Simulation summary

LuIr2 [Fd-3m] | revPBE | volume 18 Å³/atom [expt.: volume = 17.18 Å³/atom (diffraction)]
NaYbP₂S₆ [P1̄] | optB86b-vdW | magnetic moment 0.1 Bohr magnetons per atom
titanium(III) oxychloride (TiOCl) [Pmmn] | revPBE (remark: it relaxed far from the starting structure) | volume 22 Å³/atom [expt.: volume = 17.14 Å³/atom (diffraction)]
Ba3V2O8 [R-3m] | PBE0 (remark: without LO-TO splitting) | highest Γ-point phonon frequency 900 cm-1
lithium tetraborate (Li₂B₄O₇) [I4₁cd] | GGA-PBE | high-frequency relative permittivity 2.53
D024 TiNi₃ | vdW-DF2 | volume 13 Å³/atom [expt.: volume = 11.67 Å³/atom (diffraction)]
AuCu3-type YbIn₃ | optB86b-vdW | lattice parameter a 4.601 angstrom [expt.: a = 4.616 Å (diffraction)]
monoclinic TlGaSe2 [C2/c] | MS2 | ΔEf -0.6 eV atom⁻¹
chalcanthite (CuSO₄·5H₂O) | r2SCAN+D4 | μ_spin(Cu) 0.77 μ_B
cadmium oxide (CdO) [Fm3̄m] | BEEF-vdW | longitudinal sound velocity 4.85 km/s | transverse sound velocity vt 2.43 km/s | θ_Debye 338 K [expt.: Debye temperature = 415 K (cubic)]
natrotantite (Na₂Ta₄O₁₁), on the r2SCAN structure | TASK | computed smallest direct gap 4.70 eV [expt.: smallest direct gap = 4.5 eV (powder, UV-vis diffuse reflectance)]
orthorhombic copper germanate [Pmma] | PBE0 | computed smallest direct gap 4.92 eV [expt.: CuGeO3 (dehydrated dioptase type, R-3): band gap = 3.47 eV (powder, 300 K, UV-VIS reflectance)]
erbium chloride (ErCl₃) [C2/m] | r2SCAN0 | lattice parameter a 6.824 angstrom | unit-cell edge length b 11.788 angstrom | cell length c 6.581 angstrom | unit-cell angle β 109.66 deg
rock salt samarium monotelluride, 4f electrons in the valence | GGA-PBE | volume 34 Å³/atom
tetragonal barium tungstate, on the r2SCAN structure | DD-RSH-CAM with spin-orbit coupling | computed smallest direct gap 8.29 eV
perovskite rubidium manganese fluoride [Pm3̄m] | GGA-PBEsol | lattice parameter a 4.207 angstrom [expt.: a = 4.25 Å (cubic, X-ray diffraction)]
KAg₂PS₄ [I4̄2m] | HSE | computed band gap 2.4 eV [expt.: optical gap = 2.92 eV (at an unstated temperature, from a Tauc plot)]
zinc blende gallium arsenide | r²SCAN | volume 23 Å³/atom [expt.: volume = 22.59 Å³/atom (diffraction)]
NbSe3 [P21/m] | vdW-DF-cx, Reuss's bound, as under hydrostatic pressure | bulk modulus 44 GPa
Pb₂Nb₂O₃(SeO₃)₄ [C2/c] | r2SCAN0 | computed band gap 4.9 eV [expt.: Pb2Nb2O3(SeO3)4 (monoclinic): band gap = 3.15 eV]
filled skutterudite CeFe4P12 [Im-3] | DFT-LDA | volume 13 Å³/atom
Bi₂Ga₄O₉ [Pbam] | MS2 | volume 13 Å³/atom [expt.: volume = 12.65 Å³/atom (293 K, diffraction)]
defect chalcopyrite ZnGa2Se4 [I-4], on the r2SCAN structure | DD-r2SCANH with spin-orbit coupling | computed smallest direct gap 2.73 eV [expt.: band gap = 2.47 eV (powder, 295 K, diffuse reflectance)]
WAl4 [Cm] | BEEF-vdW | volume 16 Å³/atom